Crystal; Space group; System; Theory; Remark; Result; measured
Cu2Sc2Ba3O5Te2; I4/mmm; -; HISS; -; bulk modulus B 82 GPa; -
ordered Ga0.8Al0.2P0.8Sb0.2; Imm2; -1% biaxial strain parallel to (001); LDA; -; atomic volume 21 Å³/atom; -
PdBa2O4; Cmmm; -; GGA-PBEsol; -; atomic volume 19 Å³/atom; -
cubic double perovskite strontium aluminum niobate; -; +3% biaxial strain parallel to (111); HSE06; -; "cell parameter a 7.891 Å; ρ 5.295 g/cm^3; nearest-neighbor distance averaged over all atoms 2.113 Å; smallest first-neighbour distance of niobium 1.992 Å; largest Nb–ligand distance in the first coordination shell 1.992 Å; (111) out-of-plane strain -1.502 %"; unstrained Sr2AlNbO6 (Fm-3m): a = 7.786 Å (experimental cell edge)
GaBrI2; P-1; under 4 GPa; HSE06+D3; -; "largest Br–ligand distance in the first coordination shell 2.280 Å; volumetric change -26.80 %"; -
TiSiO4; Cmmm; -; mBJ; -; average electron effective mass 1.12 m_0; -
Fr3HCl2; P-3m1; -; r²SCAN; -; static dielectric constant 7; -
Sc3CuP2Te2; P-4m2; -; PET-OMat-S+D3(BJ) (machine-learned potential); "doubtful: it relaxed to a cell whose proportions differ from the given one's by over 8%; without LO-TO splitting"; highest optical phonon frequency at Γ 394 cm^-1; -
Ba2ZnWO6; Fm-3m; -; PET-OMAD-S (machine-learned potential); -; "polycrystalline longitudinal elastic wave velocity v_l 5.238 km/s; isotropic aggregate V_S 2.740 km/s; Debye characteristic temperature from elastic data 385.5 K"; -
Cu2Pt3; P-3m1; -; MACE-MPA-0 (machine-learned potential); -; "modulus of rigidity (Hill average) 19.68 GPa; modulus of elasticity (Hill average) 56.68 GPa; C11 196.8 GPa; C12 173.5 GPa; C13 99.12 GPa; C33 273.3 GPa"; -
ordered Hf0.5Ti1.5MoPt; I4mm; -; GGA-PBEsol; -; bulk modulus B 196 GPa; -
Al2Ga2In3As7; R3m; -; GGA-PBEsol; -; "C44 29.42 GPa; Poisson's ratio (Hill) 0.276; H_V (empirical estimate) 4.974 GPa; polycrystalline longitudinal elastic wave velocity v_l 4.600 km/s; isotropic aggregate V_S 2.558 km/s; Debye characteristic temperature from elastic data 289.9 K"; -
AlAs (aluminum arsenide); P4/nmm; -; rVV10; -; lowest q = 0 optical phonon frequency ν_opt (minus sign if imaginary) 98.05 cm^-1; -
ZnCd3Te4; I-42m; -; PET-OMAD-S (machine-learned potential); -; atomic volume 33 Å³/atom; -
BeCd3Se2Te2; Cmm2; -; GGA-PBEsol; doubtful; "average ε_∞ 8.177; κ_l,avg (300 K) 4.107 W/m·K; directionally averaged lattice thermal conductivity at 300 K without isotope scattering 4.181 W/m·K; orientationally averaged refractive index in the long-wavelength limit 2.860"; -
ordered LaYP0.5Sb0.5Bi; P2/m; -; r²SCAN; -; "cell parameter a 7.763 Å; unit-cell parameter b 4.438 Å; lattice parameter c 7.784 Å; ρ 6.753 g/cm^3; nearest-neighbor distance averaged over all atoms 3.105 Å; conventional-cell β 109.7 °"; -